Calculated properties

r²SCAN predicts that HgGa₂S₂Se₂ (space group C2) (P = 2 GPa) has a lowest zone-center optical phonon frequency (negative if imaginary) of 48.03 cm⁻¹, a mean electronic dielectric constant ε_∞ of 6.891 and a long-wavelength index of refraction (isotropic average) of 2.625.

PBEsol predicts that ZrNbWPd (space group Immm) (-1% uniaxial strain along [010]) has a lowest zone-center optical phonon frequency (negative if imaginary) of 57.86 cm⁻¹.

HSEsol gives Nb₂S (space group P4/nmm) (uniaxially strained by +2% along [110]) a DOS within ~0.2 eV of E_F of 0.483 states/eV per atom.

MACE-MPA-0 (machine-learned potential) gives BiGaO3 (space group Cm) (+2% biaxial strain in the (001) plane) a cell volume per atom of 14 Å³ per atom.

PBEsol gives ordered Zn₀.₄Mg₀.₆Te (space group I-4m2) a lowest zone-center optical phonon frequency (negative if imaginary) of 31.63 cm⁻¹.

HISS gives Ca₂AgSn (space group P4/mmm) (remark: doubtful) a mean carrier speed at the Fermi energy of 7.572 10⁵ m/s.

CAM-B3LYP predicts that zircon-type scandium vanadate (space group I4₁/amd) has a calculated energy gap of 7.2 eV. When ScVO4 (I41/amd) is measured, the optical gap is 3.49 eV (77 K, lowest band of the luminescence excitation spectrum).

PET-MAD-S 1.6+D3(BJ) (machine-learned potential) gives LaH2Br (space group R-3m) an arithmetic mean of the Voigt and Reuss shear moduli of 21.55 GPa, a Young's modulus (Voigt–Reuss–Hill average) of 53.30 GPa, an elastic stiffness coefficient c11 of 106.8 GPa, an elastic stiffness coefficient c12 of 28.56 GPa, an elastic stiffness coefficient c13 of 9.06 GPa and an elastic stiffness coefficient c33 of 39.39 GPa.

HSE06+D3(BJ) predicts that epsilon-indium monoselenide (space group P-6m2) (P = 2 GPa) has a calculated minimum vertical band gap of 1.197 eV. As measured, InSe (P-6m2) at ambient pressure has a band gap of 1.31 eV (4 K, near-band-edge photoluminescence peak).

PBEsol gives ordered Ta₀.₅Nb₀.₅WMo₄ (space group P-1) a cell volume per atom of 16 Å³ per atom.

PBEsol gives Mg₂CdO₃ (space group P-3m1) (-1.6% equibiaxial strain in (10-10)) a lowest zone-center optical phonon frequency (negative if imaginary) of 133.4 cm⁻¹, a directionally averaged lattice thermal conductivity κ_L at 300 K of 10.56 W/(m·K), a κ_L perpendicular to c at 300 K of 11.80 W/(m·K) and a Tr(κ_L)/3 at 300 K with zero isotopic mass variance of 10.90 W/(m·K).

PBEsol gives YNiHgSi2 (space group I-4m2) a lowest zone-center optical phonon frequency (negative if imaginary) of 82.54 cm⁻¹.

HSE06 gives In4AlAs5 (space group R3m) a calculated energy gap of 0.7 eV.

PET-OMat-S (machine-learned potential) predicts that Pd₂Ag₂Al (space group I4/mmm) (shear strain of +4.5% between the [100] and [001] directions) (remark: without LO-TO splitting) has a highest-frequency Γ mode without LO–TO splitting of 313 cm⁻¹.

PBEsol predicts that LaLuS₂ (space group R3m) has a formation energy from the elements of -2.1 eV per atom.

HSE06 gives Hf3TaC4 (space group Cmmm) a B_0 of 274 GPa.